First-principles data

Calculations on tungsten dinitride (space group P6₄22) with r²SCAN+D3(BJ)+SOC (remark: doubtful: it includes the strain energy of another functional's geometry) yield an E_form of -0.3 eV atom⁻¹.
Calculations on the (100) facet of TiHf₄C₅ (space group I4/m) (t_film = 14.4 Å) with DFT (r2SCAN) yield a WF of 3.7 eV.
With PET-OMAD-S (machine-learned potential), we obtain for neutral Vac(S) (site 2 of 9) in a sheet of Sn₄HfS₉Se (30-atom supercell, referenced to the pure elements) a formation energy of 1.7 eV.
Calculations on V₂Si₂O₇ (space group Fd3̄m) with HISS yield a theoretical width of the largest electronic gap close to EF of 5.015 eV, a theoretical electronic gap between occupied and empty levels of 5.015 eV and a largest single-site spin moment (m_max) of 1.696 μ_B.
Calculations on GaAl5P4As2 (space group P3m1) with DFT (PBEsol) yield an incompressibility of 82 GPa.
With hybrid DFT (HSE06), we obtain for neutral Vac(Ni) in Al₄CuNi₃ (space group Im3̄m) (32-atom supercell, referenced to the pure elements) (remark: doubtful: it includes the strain energy of another functional's geometry) a formation energy of 1.4 eV.
Calculations on In₅LuC₃At₆ (space group P31m) with rev-vdW-DF2 yield a volume of 27 Å³/atom.
Calculations on Nb substituting for W in W2ReO9 (space group Cmmm) (1 in 4) with PET-OMAD-S (machine-learned potential) yield a substitutional energy of -1.1 eV.
With TM, we obtain for the (110) facet of AlNiPdRh (space group F4̄3m) (t_film = 6.3 Å) (remark: doubtful: it includes the strain energy of another functional's geometry) a surface formation energy of 2.2 J/m².
With DFT (r2SCAN), we obtain for the (100) facet of RhScLaSi₂ (space group I4̄m2) (t_film = 6.2 Å) a WF of 3.6 eV.
With PET-OMat-S (machine-learned potential), we obtain for neutral Vac(Pd) (6-fold site) in Ga₄Pd₄Y₃ (space group C2/m) (33-atom supercell, referenced to the pure elements) a formation energy of 1.8 eV.
With hybrid DFT (HSE06), we obtain for the (112̄0) facet of GaZr₄PN₂ (space group P6̄m2) (t_film = 8.3 Å) a theoretical energy gap of 0.0 eV.
With DFT (r2SCAN), we obtain for the (001) surface of ZrNiGe (space group Pnma) (3.6 Å film) a WF of 3.5 eV.
With DFT (PBEsol), we obtain for As(Se) (next to 1 Hf and 2 Ti) in a sheet of VTi₂Hf₂Se₁₀ (with 5% arsenic) a WF of 5.3 eV.
With DFT (LDA), we obtain for neutral Vac(Rb) in PtKRbTe₂ (space group Imm2) (simulation box of 40 atoms) (remark: doubtful) a cell spin magnetic moment of 0.002 μ_B and a largest single-site spin moment (m_max) of 0.001 μ_B.
Calculations on Pt(Rh) in SnRhZr₆ (space group Pm3̄) (substituted fraction x = 1/4) with PBEsol+DMFT yield a maximum dynamically screened moment of a d shell in the paramagnetic state of 0.026 μ_B and a max. instantaneous d moment of 1.262 μ_B.
Calculations on the (010) surface of CaPdGe (space group P21/c) (11.4 Å film) with r²SCAN+rVV10 yield a near-Fermi-level density of states (DOS, window half-width ≈ 0.2 eV) of 0.450 states/eV per atom.
With mBEEF, we obtain for the (001) surface of YNiIn2 (space group Cmcm) (7.3 Å film) a near-Fermi-level density of states (DOS, window half-width ≈ 0.2 eV) of 0.812 states/eV per atom.
Calculations on the (101) surface of La5Ag4Sn (space group P4/mmm) (14.6 Å film) with hybrid DFT (HSE06) yield a WF of 3.2 eV.
Calculations on Mo₄W₂NbTa₂ (space group C2/m) with MACE-MPA-0 (machine-learned potential) yield a volume of 17 Å³/atom.
When LiMnO4 (Cmcm) is measured, a = 5.514, b = 8.398, c = 6.359 Å (diffraction, on the paper's own axes). Calculations on lithium permanganate (space group Cmcm) with DFT (r2SCAN) yield an a of 5.465 Å, a unit cell dimension b of 8.281 Å and a c lattice constant of 6.301 Å.
Calculations on Sb(B) in boron nitride (space group F4̄3m) (substituted fraction x = 1/27) with DFT (r2SCAN) yield an a of 3.684 Å, a mean dopant-site bond length (CN = 4) of 1.968 Å and a relative change in mean atomic volume of 6.298 %.
With DFT (r2SCAN), we obtain for Rh(Si) (4-fold site) in BaSi₄O₉ (space group P6̄c2) (substituted fraction x = 1/8) (remark: doubtful) a theoretical width of the largest electronic gap close to EF of 1.386 eV.
With DFT (r2SCAN), we obtain for the (001) facet of InIrO₄ (space group P2₁/c) (t_film = 10.5 Å) a surface formation energy of 1.5 J/m².